Computed values

| crystal | symmetry | case | method | remark | result | measured |
|---|---|---|---|---|---|---|
| Al$_{2}$MnTa | P4/mmm | - | PBEsol | without LO-TO splitting | highest zone-center phonon frequency 344 cm⁻¹ | - |
| In$_{4}$Ir$_{3}$ | R-3m | - | r2SCAN | - | density of states within about 0.2 eV of the Fermi level 0.455 states/eV per atom | - |
| Cu4As6N12O | I-43m | at 3 GPa | PBEsol+DMFT | - | largest lasting moment of a d shell in the paramagnet 0.913 μB; largest instantaneous moment of a d shell 0.969 μB | - |
| BaO$_{4}$PbSn | Cmc2$_{1}$ | - | HSE06 | - | formation energy -1.86 eV per atom | - |
| Cd$_{5}$S$_{2}$Te$_{4}$Zn | Cm | -1.5% biaxial strain parallel to (001) | HSE06 | - | volume 30.1 Å³ per atom | - |
| AsGeS$_{3}$ | C2/m | with the lattice vectors of SiAsS$_{3}$ | r2SCAN+rVV10 | - | mean distance to the nearest neighbour 2.279 Å; mean distance from the Ge site to its 4 nearest neighbours 2.222 Å | - |
| Cs$_{2}$S$_{2}$Zn | Ibam | - | PET-OMAD-S (machine-learned potential) | - | formation energy -1.11 eV per atom | - |
| AgAu$_{2}$CaIn$_{3}$Y$_{2}$ | Imm2 | - | BEEF-vdW | - | density of states within about 0.4 eV of the Fermi level 0.466 states/eV per atom | - |
| BeCu$_{2}$PbTe$_{4}$ | P1 | - | PBEsol | - | formation energy -0.10 eV per atom | - |
| pilsenite (Bi4Te3) | R-3m | - | LAK | - | calculated band gap 0.00 eV | - |
| Ca$_{4}$SnTe$_{5}$ | I4/mmm | P = 3 GPa | r2SCAN | - | hole mass (harmonic mean over directions) 0.084 m_e | - |
| beta-MoB | Cmcm | +1% biaxial strain in the (100) plane | r2SCAN | - | density of states within about 0.2 eV of the Fermi level 0.436 states/eV per atom; mean Fermi velocity 5.914 10⁵ m/s; energy relative to the unstrained cell 3.979 meV/atom; mean in-plane stress, positive in tension 6.120 GPa | - |
| Ir$_{3}$Se$_{2}$Te$_{4}$ | C2/m | +1.5% [100] uniaxial strain, lateral dimensions fixed | HSE06 | - | density of states within about 0.2 eV of the Fermi level 0.149 states/eV per atom | - |
| rock-salt sodium fluoride | - | +1.6% biaxial strain parallel to (001) | SevenNet-l3i5 (machine-learned potential) | - | volume 13.3 Å³ per atom | unstrained NaF (Fm-3m): volume 12.44 Å³/atom (303 K, diffraction) |
| CsBe4Bi3 | P4/mmm | - | HSE06 | - | calculated band gap 0.24 eV | - |
| Al$_{4}$Co$_{2}$CuRh | R-3m | - | r2SCAN | - | density 6.674 g/cm³; mean distance to the nearest neighbour 2.504 Å; lattice constant a 4.097 Å; lattice constant c 20.14 Å; mean distance from the Rh site to its 8 nearest neighbours 2.520 Å | - |